Simulation summary

MgTaTi (P4/nmm) / MACE-MPA-0 (machine-learned potential) (remark: without LO-TO splitting) / highest Γ-point phonon frequency 219 cm⁻¹
CdF6Tl2Zn (P4/mmm), at 2 GPa / DFT-PBEsol (remark: without LO-TO splitting) / highest Γ-point phonon frequency 511 cm⁻¹
NiPtS4 (C2/m) / rVV10 / D(E) averaged from about 0.2 eV below to about 0.2 eV above E_F 0.335 states/eV per atom / polycrystalline shear modulus in the Voigt-Reuss-Hill approximation 33.38 GPa / polycrystalline Young's modulus (Hill) 83.98 GPa / ν_H 0.258
CrNY2 (R-3m) / DFT-PBEsol / lowest optical-branch frequency at the BZ center (negative for an imaginary mode) 100.6 cm⁻¹
Al2STe2 (Imm2) / DD-RSH-CAM / theoretical electronic band gap 3.63 eV
CoPt (Pmma) / rev-vdW-DF2 (remark: not the ground state) / D(E) averaged from about 0.4 eV below to about 0.4 eV above E_F 1.538 states/eV per atom / maximum spin magnetic moment on a single atom 1.863 μB [lab value: CoPt (P4/mmm): ordered moment 1.7 μB (powder, for Co, neutron diffraction)]
Hg4STe4Zn (Imm2) / DFT-PBEsol / average volume per atom 31.1 Å^3/atom
BeSiP2 (I-42d) / DFT-HSE06 / theoretical electronic band gap 1.93 eV
MgGeF4 (Amm2) / DFT-HSE06 / theoretical electronic band gap 5.10 eV
TiAgSn (F-43m), on the lattice of ScAgSn / DFT-HSE06 / D(E) averaged from about 0.2 eV below to about 0.2 eV above E_F 1.028 states/eV per atom / DOS spin polarization near E_F 92.49 % / maximum spin magnetic moment on a single atom 1.085 μB
As4Ga5N (R3m) / r2SCAN+rVV10 / heat of formation -0.28 eV/atom
F6NiSr (R-3m) / DFT-HSE06 / heat of formation -2.58 eV/atom
AsCu3S4 (P-43m), uniaxial [110] strain of +2%, laterally clamped / DFT-PBEsol / D(E) averaged from about 0.2 eV below to about 0.2 eV above E_F 0.343 states/eV per atom / strain energy 2.714 meV/atom / stress along the uniaxial loading direction (positive for tension) 2.418 GPa
Ag10PtAu (Fmmm) / SOGGA / average volume per atom 16.2 Å^3/atom
Hf2S2Se4Ta (P3m1) / rVV10 (remark: without LO-TO splitting) / highest Γ-point phonon frequency 314 cm⁻¹
PdTe5 (P2/m) / DFT-PBEsol / average volume per atom 27.7 Å^3/atom
In2LuAlSe2S4 (P1) / DFT-r2SCAN / mass density 5.314 g/cm3 / mean NN distance 2.502 Å / cell parameter a 6.543 Å / unit-cell parameter b 6.607 Å / unit-cell parameter c 6.934 Å / S–neighbour distance averaged over the 4 closest atoms 2.626 Å
GeSi3 (R-3), uniaxial strain ε = -0.5% along [0001] / DFT-r2SCAN / average volume per atom 18.9 Å^3/atom
Ni5Au (P4/mmm) / BLYP / D(E) averaged from about 0.2 eV below to about 0.2 eV above E_F 1.647 states/eV per atom / DOS spin polarization near E_F -76.27 % / maximum spin magnetic moment on a single atom 0.634 μB
AlPS4 (I-4), -1% biaxial strain in the (001) plane / M11 / theoretical electronic band gap 8.30 eV
CCo2 (Pnnm), biaxial ε_∥ = -0.75%, (001) plane / DFT (LDA) / theoretical electronic band gap 0.00 eV
Ac2LaNa3Te6 (C2/m) / DFT-r2SCAN / mass density 5.421 g/cm3 / mean NN distance 3.280 Å / cell parameter a 8.197 Å / unit-cell parameter b 14.20 Å / unit-cell parameter c 7.996 Å / conventional-cell β 110.0 degrees
Au2Si5Sr2Zn (Amm2) / PET-OMat-S (machine-learned potential) / average volume per atom 20.1 Å^3/atom
AuGe2LaMg (I-4m2) / DFT-HSE06 / average volume per atom 21.1 Å^3/atom